Simulation summary

We ran optB88-vdW on ZrTi3Pd12 [P-3m1] (remark: doubtful: it includes the strain energy of another functional's geometry) and found that its E_mix (ref. TiPd3 and ZrPd3, both P63/mmc) is 8.117 meV atom⁻¹. We ran PET-MAD-S 1.6 (machine-learned potential) on Sc3PTe [P2_1/m] and found that its average volume per atom is 21.7 Å³/atom. We ran TASK on an Ir-on-Ca substitution (Ir_Ca) in cubic CaSiO3 perovskite [Pm-3m] (1-in-7 replacement) and found that its net magnetic moment of the simulation cell (spin only) is 2.998 μB and its max. atomic spin moment ms is 2.573 μB. Experiment gives Mg2SiO4 (Imma) a = 5.698, b = 11.462, c = 8.257 Å (single crystal, single-crystal diffraction at zero pressure, on the paper's own axes). We ran HSE on wadsleyite (Mg2SiO4) [Imma] and found that its length of lattice vector a is 5.697 Å, its b is 11.43 Å and its c is 8.251 Å. When the (110) surface of SrMg3La2 [P4/mmm] (8.4 Å film) is calculated with HSE, the work function is 3.11 eV. When ordered Ta0.5Nb0.5Ru2Rh [P4/mmm] is calculated with DFT-LDA, the near-Fermi-level density of states (DOS, window half-width ≈ 0.4 eV) is 0.954 states/eV per atom. We ran DFT-LDA on the (010) surface of Pb3S2Se [Immm] (12.0 Å film) (remark: doubtful: it includes the strain energy of another functional's geometry) and found that its surface energy per unit area is 0.31 J/m^2. We ran mBEEF on Rh2PdSn(100) surface [I4/mmm] (slab thickness = 8.1 Å) and found that its near-Fermi-level density of states (DOS, window half-width ≈ 0.2 eV) is 1.075 states/eV per atom. When the (001) surface of Pd2B [Pnnm] (7.8 Å film) is calculated with GGA-PBEsol, the near-Fermi-level density of states (DOS, window half-width ≈ 0.2 eV) is 0.419 states/eV per atom. When a Ti-on-Ir substitution (Ti_Ir) (site 1 of 2) in NbIr [Pmma] (1-in-12 replacement) is calculated with AM05 (remark: doubtful: it includes the strain energy of another functional's geometry), the energy of substitution is 1.28 eV. We ran r²SCAN on TaV2Fe3 [P4/mmm] and found that its near-Fermi-level density of states (DOS, window half-width ≈ 0.2 eV) is 0.556 states/eV per atom. When Ti3VS8 [Immm] is calculated with r²SCAN, the net magnetic moment μ is 0.08 μB/atom.